{"formula": "MnPd8", "sg": "I4/mmm", "xc": "SevenNet-0 (machine-learned potential)", "volume [Å³/atom]": 15}
{"formula": "KCu2TaSe4", "sg": "Pm", "xc": "r2SCAN+rVV10", "computed width of the largest electronic gap close to EF [eV]": 1.829, "computed electronic gap between occupied and empty levels [eV]": 1.829}
{"formula": "C4 Sc2 Zr3", "sg": "C2/m", "case": "(001) face, 14.1 Å thick", "xc": "vdW-DF2", "electron work function [eV]": 2.1}
{"formula": "As2 Ba1 Cu4", "sg": "R-3m", "xc": "MS-PBEl", "computed energy band gap [eV]": 0.0}
{"formula": "Cr1 Hf2 Mn3", "sg": "R-3m", "case": "iron-for-manganese substitution, 1 in every 12 substituted", "xc": "PBEsol", "electronic density of states near the Fermi level (within about 0.4 eV) [states/eV per atom]": 0.984, "near-EF spin polarization [%]": 19.36, "M_tot per cell [μ_B]": 8.624, "largest single-site spin moment (m_max) [μ_B]": 1.262}
{"formula": "PdAuBi6", "sg": "R-3", "case": "(11-20) surface, 10.5 Å film", "xc": "r2SCAN", "E_surf [J/m2]": 0.5}
{"formula": "La9AlSn2", "sg": "P4/mmm", "case": "Bi substituting for Sn, 1 in 4", "xc": "PBEsol", "electronic density of states near the Fermi level (within about 0.4 eV) [states/eV per atom]": 1.184}
{"formula": "As6 Ga7 In1 P2", "sg": "P1", "case": "neutral arsenic-site vacancy (site 1 of 6), 32-atom host supercell, chemical potentials taken from the elemental phases", "xc": "PBEsol", "formation enthalpy [eV]": 2.4}
{"formula": "CuAlTe2", "sg": "I-42d", "xc": "CAM-B3LYP", "computed width of the largest electronic gap close to EF [eV]": 4.873, "computed electronic gap between occupied and empty levels [eV]": 4.873, "observed": "band gap 2.06 eV"}
{"formula": "Pt1 S9 Se1 Sn4", "sg": "Cm", "case": "lead-for-tin substitution (site 4 of 4), with 25% lead", "xc": "DD-RSH-CAM", "computed width of the largest electronic gap close to EF [eV]": 1.579, "computed electronic gap between occupied and empty levels [eV]": 1.579}
{"formula": "Fr2KAgF6", "sg": "Fm-3m", "case": "neutral O interstitial, 30-atom cell", "xc": "HSE06", "remark": "doubtful: the average over energy may be far from the value at the Fermi level itself, and can even change the other way", "electronic density of states near the Fermi level (within about 0.4 eV) [states/eV per atom]": 0.003}
{"formula": "As1 B2 Ir5 Mg2", "sg": "P4/mbm", "case": "gallium-for-boron substitution, 1 in every 12 substituted", "xc": "PBEsol", "remark": "doubtful", "substitutional energy [eV]": 1.7}
{"formula": "Ba3 Bi2 S8", "sg": "P-3m1", "xc": "LAK", "volume [Å³/atom]": 31}
{"formula": "KNbO3", "sg": "P4mm", "case": "Co substituting for Nb, 16.7% Co", "xc": "EV93", "computed electronic gap between occupied and empty levels [eV]": 0.000}
{"formula": "ZrS", "sg": "P4/nmm", "case": "Ir substituting for Zr, 1 in 16", "xc": "r2SCAN+SOC", "remark": "doubtful: the cells may differ in a second way, such as a distortion that only some of them made, so their differences needn't come from the stated change", "electronic density of states near the Fermi level (within about 0.4 eV) [states/eV per atom]": 0.484}
{"formula": "B2AsP", "sg": "Pmc21", "xc": "PET-MAD-S 1.6 (machine-learned potential)", "volume [Å³/atom]": 13}